We ran DFT (LDA) on ruthenium metal (Ru) and found that its elastic stiffness constant C13 is 206.0 GPa, its elastic stiffness constant C33 is 753.0 GPa, its elastic stiffness constant C44 is 218.0 GPa, its νH is 0.243, its aggregate compressional wave velocity VP is 7.262 km/s and its transverse elastic wave velocity in the polycrystal is 4.230 km/s. Experiment gives it a C13 of 168.2 GPa (hcp, single crystal, 298 K, adiabatic), a C33 of 624.2 GPa (hcp, single crystal, 298 K, adiabatic), a C44 of 182.2 GPa (single crystal, 295 K, picosecond acoustics), a Poisson's ratio of 0.25 (hcp, 298 K, annealed), a longitudinal speed of sound of 6.75 km/s (single crystal) and a transverse speed of sound of 3740 m/s (hcp).
When BaCdOPo (P63mc) is calculated with DFT-PBEsol, the elastic stiffness constant C13 is 23.43 GPa, the elastic stiffness constant C33 is 50.10 GPa, the elastic stiffness constant C44 is 17.44 GPa, the νH is 0.309, the aggregate compressional wave velocity VP is 3.015 km/s and the transverse elastic wave velocity in the polycrystal is 1.584 km/s.
When TiAgAl2 (P4mm, tetragonal) is calculated with DFT-PBEsol, the elastic stiffness constant C13 is 101.5 GPa, the elastic stiffness constant C33 is 109.4 GPa, the elastic stiffness constant C44 is 76.96 GPa, the νH is 0.354, the aggregate compressional wave velocity VP is 5.332 km/s and the transverse elastic wave velocity in the polycrystal is 2.534 km/s.
We ran DFT-PBEsol on WRu2Pd (P4/mmm, tetragonal) and found that its elastic stiffness constant C13 is 246.1 GPa, its elastic stiffness constant C33 is 468.9 GPa, its elastic stiffness constant C44 is 230.8 GPa, its Drude ħω_p (rms average over x, y and z) is 5.776 eV, its in-plane Drude plasma frequency is 5.966 eV and its intraband plasma frequency ωp (E ∥ c) is 5.373 eV.
When WNi (P4/mmm, tetragonal) is calculated with DFT-PBEsol, the elastic stiffness constant C13 is 222.2 GPa, the elastic stiffness constant C33 is 374.6 GPa, the elastic stiffness constant C44 is 171.7 GPa, the νH is 0.325, the aggregate compressional wave velocity VP is 5.296 km/s and the transverse elastic wave velocity in the polycrystal is 2.697 km/s.
When B7NSb6 (R3, rhombohedral) is calculated with DFT-PBEsol, the elastic stiffness constant C13 is 42.96 GPa, the elastic stiffness constant C33 is 285.6 GPa, the elastic stiffness constant C44 is 84.38 GPa, the νH is 0.188, the aggregate compressional wave velocity VP is 6.267 km/s and the transverse elastic wave velocity in the polycrystal is 3.885 km/s.
When Sr4ZnS5 (I4/mmm, tetragonal) is calculated with DFT-PBEsol, the elastic stiffness constant C13 is 24.51 GPa, the elastic stiffness constant C33 is 120.8 GPa, the elastic stiffness constant C44 is 24.61 GPa, the νH is 0.250, the aggregate compressional wave velocity VP is 5.032 km/s and the transverse elastic wave velocity in the polycrystal is 2.906 km/s.
When LiThNS (R-3m, rhombohedral) is calculated with optPBE-vdW, the elastic stiffness constant C13 is 47.73 GPa, the elastic stiffness constant C33 is 128.1 GPa, the elastic stiffness constant C44 is 51.21 GPa, the νH is 0.266, the aggregate compressional wave velocity VP is 4.816 km/s and the transverse elastic wave velocity in the polycrystal is 2.718 km/s.